Computed values

[DFT (PBEsol)] Zn2STe [P3m1]: bulk modulus B = 60 GPa
[WC] Pt2PdNiGe4 [Pm, #6], uniaxial strain ∥ [001]: -4.5%: N(E) within ~0.2 eV of E_F = 0.259 states/eV per atom
[DFT (PBEsol)] MgZn4O5 [C2/m, #12], (001) in-plane biaxial strain of -1%: lowest zone-centre optic mode frequency (negative when imaginary) = 125.4 cm-1, average high-frequency dielectric constant = 4.878, zero-frequency electronic refractive index (directional average) = 2.209
[vdW-DF-cx] In3GaN4 [Cm, #8] (remark: doubtful: it includes the strain energy of another functional's geometry): enthalpy of formation = -0.2 eV atom⁻¹
[DFT (PBEsol)] Cd2HgF6 [P-3m1, #164], (0001) in-plane biaxial strain of +3%: conduction-band effective mass = 0.37 m_0
[PW91] ZrNbN2 [P-6m2, #187], uniaxial strain ∥ [11-20]: +3%: N(E) within ~0.2 eV of E_F = 0.428 states/eV per atom, mean Fermi velocity ⟨v_F⟩ = 4.135 10⁵ m/s
[revPBE] LiAu2CuSe2 [P-6m2, #187]: calculated VBM–CBM gap = 0.0 eV
[DFT (PBE)] tetragonal hafnium oxide, (001) in-plane biaxial strain of -0.5%: atomic volume = 11 Å³/atom [lab value: unstrained HfO2 (P21/c): volume = 11.53 Å³/atom (diffraction)]
[r2SCAN meta-GGA] Ti3MoSi3Ge [Pm, #6], uniaxial strain ∥ [100]: -2%: atomic volume = 15 Å³/atom
[SCAN] AuMnSb [I-4m2] (remark: doubtful: it includes the strain energy of another functional's geometry): enthalpy of formation = -0.3 eV atom⁻¹
[SevenNet-0 (machine-learned potential)] GdCu5 [P6/mmm], +2% uniaxial strain along [11-20]: atomic volume = 15 Å³/atom [lab value: unstrained GdCu5 (P6/mmm): volume = 14.93 Å³/atom (diffraction)]
[PBEsol+SOC] WMoPt2 [Pmm2]: N(E) within ~0.2 eV of E_F = 0.709 states/eV per atom, mean Fermi velocity ⟨v_F⟩ = 3.522 10⁵ m/s
[DFT (PBEsol)] GeSi3O8 [C2, #5], P = 8 GPa: largest Si–ligand distance in the first coordination shell = 1.627 Å, relative volume change = -23.62 %
[DFT (PBE)] MnCo2NiB2 [Cm, #8] (remark: doubtful: it includes the strain energy of another functional's geometry): enthalpy of formation = -0.2 eV atom⁻¹
[DFT (PBE)] CuCa2GaSe4 [I-42m, #121]: lowest zone-centre optic mode frequency (negative when imaginary) = 50.56 cm-1
[PET-OMat-S (machine-learned potential)] BiNbSe4 [Cm, #8]: lowest zone-centre optic mode frequency (negative when imaginary) = 41.19 cm-1
[rev-vdW-DF2] WMoSe2Te2 [P-6m2], -1.2% biaxial strain in the (0001) plane: calculated smallest direct gap = 0.590 eV
[DFT (PBEsol)] zirconia [P3121, #152]: calculated VBM–CBM gap = 4.7 eV [lab value: ZrO2 (phase not stated): band gap = 5.8 eV (indirect)]
[DFT-LDA] Y3Sc2InAs6 [P3m1, #156] (remark: doubtful: it includes the strain energy of another functional's geometry): enthalpy of formation = -1.2 eV atom⁻¹
[HSE06 hybrid DFT] In4BrClI2 [Cm, #8]: calculated VBM–CBM gap = 1.4 eV
[DFT (PBE)] KBBF (KBe2BO3F2): crystal density = 2.285 g/cm3, avg. NN distance r_NN = 1.612 Å, lattice constant a = 4.459 Å, cell parameter along the c axis = 19.49 Å, mean bond length between the K site and its 6 nearest neighbours = 2.809 Å [lab value: density = 2.4 g/cm³ (single crystal), a = 4.427, c = 18.744 Å]
[MACE-MPA-0 (machine-learned potential)] ZrSi5C5Sn [Cm]: atomic volume = 13 Å³/atom
[WC] V4AlC3 MAX phase: N(E) within ~0.4 eV of E_F = 0.410 states/eV per atom
[PET-OMat-S (machine-learned potential)] Ga2Al2Sb3As [Amm2, #38]: atomic volume = 28 Å³/atom
[DFT (PBEsol)] cadmium indium selenide [P-42m, #111], under +4.5% shear between [110] and [001]: avg. NN distance r_NN = 2.608 Å, distance from cadmium to the closest atom in its first coordination shell = 2.630 Å, largest Cd–ligand distance in the first coordination shell = 2.651 Å
[WC] ScCu3In2O6 [C2/m], +1.6% biaxial strain in the (001) plane, other dimensions held: calculated smallest direct gap = 1.026 eV
[DFT (PBE)] Hf3Al3C5 [P63/mmc]: N(E) within ~0.4 eV of E_F = 0.083 states/eV per atom
[r2SCAN0] Rb2Mg8YLuSb8 [C2/m, #12], (001) biaxial strain, ε_∥ = +2%, ε_⊥ = 0: calculated smallest direct gap = 1.872 eV
[PET-OMAD-S (machine-learned potential)] CuAl2-type Zr2Ni, (001) in-plane biaxial strain of +1%: atomic volume = 18 Å³/atom [lab value: unstrained Zr2Ni (I4/mcm): volume = 18.47 Å³/atom (diffraction)]
[PW91] Zr3WRu2Si3 [Amm2, #38], (001) in-plane biaxial strain of +3%: N(E) within ~0.2 eV of E_F = 0.434 states/eV per atom
[GW (G₀W₀@LDA)] titanium dioxide [P42/nmc, #137], using the HfO2 cell parameters: calculated VBM–CBM gap = 3.0 eV [lab value: unstrained TiO2 (anatase, I41/amd): band gap = 3.2 eV (bulk)]
[DFT (PBEsol)] In3AsSb2 [Imm2]: lattice constant a = 4.506 Å, unit-cell edge length b = 13.50 Å, cell parameter along the c axis = 6.334 Å, crystal density = 5.715 g/cm3, avg. NN distance r_NN = 2.695 Å